Calculated properties

Mo5Cr4 [I4/mmm], (411) surface, no spin; DFT (LDA); γ_surf 3.4 J/m²
Hf3ZnN [Cmcm], (130) surface; DFT (r2SCAN) (remark: on (130), next to Hf); r2SCAN H2* dissociation barrier 0.08 eV; energy of the H2 dissociation transition state with the r2SCAN functional -0.31 eV
LiV15C8 (lithium vanadium carbide) [Cm, #8]; DFT (r2SCAN); net magnetization 0.0 μB per atom
Ca5Si2N6 [C2/c]; hybrid DFT (HSE06); atomic volume 14 Å³ per atom; vs measured: Ca5Si2N6 (C2/m): volume 14.34 Å³/atom (293 K, diffraction)
Ag2BeGeS4 [I-4]; hybrid DFT (HSE06); calculated smallest direct band-gap energy Eg,dir 2.70 eV; calculated band gap with SOC 2.69 eV; density 4.45 g cm⁻³; energy relative to the most stable decomposition products -2 meV atom⁻¹
zincblende MgTe (110); DFT (r2SCAN); semi-local DFT electron affinity (EA) 3.02 eV; ionization potential (semilocal DFT) 6.12 eV
La3SnO2 [I4/mmm], (001) surface; DFT (r2SCAN); work function 2.5 eV
Nd2Ga2Se (neodymium gallium selenide) [R-3m, #166]; DFT (r2SCAN) (remark: 4f moments left out); net magnetization 0.0 μB per atom
Ag2SiSeS2 [Imm2]; r²SCAN+rVV10; formation enthalpy -0.4 eV atom⁻¹
Nd3N2SeBr [Pnma, #62]; r²SCAN+D4; density 5.99 g cm⁻³; energy relative to the most stable decomposition products 92 meV atom⁻¹
Nb3Te2 (niobium telluride) [I4/mmm, #139], (001) facet; DFT (r2SCAN); γ_surf 0.1 J/m²
Si3C [P-4m2]; r²SCAN+rVV10; formation enthalpy 0.2 eV atom⁻¹
W2Bi3SbO12 [P1, #1]; r²SCAN+U; net magnetization 0.0 μB per atom
InTi5N4 (indium titanium nitride) [P63/mmc, #194], neutral In vacancy; DFT (r2SCAN); vacancy-induced change in total magnetic moment 0.00 Bohr magnetons
Sr2Au3Ga2 intermetallic [Cmcm, #63]; DFT (r2SCAN); bulk elastic modulus 64 GPa
HfZnAl intermetallic [Imma, #74]; DFT (r2SCAN); formation enthalpy -0.4 eV atom⁻¹
ZrCaGeO5 [P-1, #2]; hybrid DFT (HSE06); calculated bandgap energy 5.7 eV
Pt6Si5 (platinum silicide) [P21/m, #11]; r²SCAN+rVV10; density 13.05 g cm⁻³; energy relative to the most stable decomposition products 0 meV atom⁻¹; cohesive energy 6.23 eV atom⁻¹; density of states at the Fermi energy 0.12 per eV per atom; vs measured: density 13.373 g/cm³ (X-ray)
Cu2GeTeS2 [Imm2, #44]; DFT (r2SCAN); density 5.19 g cm⁻³; energy relative to the most stable decomposition products 25 meV atom⁻¹; cohesive energy 3.61 eV atom⁻¹
ZnCdGe2As4 (121) [I-4, #82]; DFT (r2SCAN); γ_surf 0.7 J/m²
orthorhombic Y2Mo3O12 [Pbcn], Hf on Y's site; the study of a defect in HSE06 (with r²SCAN's lattice and size correction); donor level below the CBM (HSE06) 0.65 eV; HSE06 depth of the defect's deepest level from the nearer band edge 0.65 eV
Y4HfN5 (yttrium hafnium nitride) [I4/m, #87]; r²SCAN+rVV10; net magnetization 0.0 μB per atom
Mn2CoSn [Imm2], (112) surface; BEEF-vdW, on RPBE's structures (remark: relaxed again to an a axis 9% longer than its try's); H adsorption energy (BEEF-vdW) -0.60 eV; N adsorption energy (BEEF-vdW) -0.78 eV; ΔE_H* − ΔE_N* from BEEF-vdW 0.18 eV
Sc3SbTe2 [R-3m, #166]; r²SCAN+rVV10; γ (most stable face and termination) 0.73 J/m²; work function of the most stable termination of the lowest-energy surface 3.92 eV
Zr9C4O2 [C2/m]; DFT (r2SCAN); atomic volume 15 Å³ per atom
GdCuS2 [P21/c]; DFT (r2SCAN); formation enthalpy -1.6 eV atom⁻¹
Sc2SnTe4 (scandium tin telluride) [C2/m, #12]; r²SCAN+rVV10; density 5.37 g cm⁻³; energy relative to the most stable decomposition products 44 meV atom⁻¹; cohesive energy 4.20 eV atom⁻¹
Zr5Pb3Ge (zirconium lead germanide) [P63/mcm, #193]; DFT (r2SCAN); atomic volume 22 Å³ per atom
Zr3Sn2S8 [C2/m]; DFT (r2SCAN); net magnetization 0.0 μB per atom
AgZnPO4 [P21/c]; hybrid DFT (HSE06); calculated smallest direct band-gap energy Eg,dir 3.67 eV
MgHg2CdTe4 [I-42m]; HSE06+D3; calculated smallest direct band-gap energy Eg,dir 1.24 eV; calculated band gap with SOC 0.95 eV; density 6.58 g cm⁻³; energy relative to the most stable decomposition products 26 meV atom⁻¹
VRu4Ga3 intermetallic [I4/mmm, #139]; DFT (r2SCAN); net magnetization 0.0 μB per atom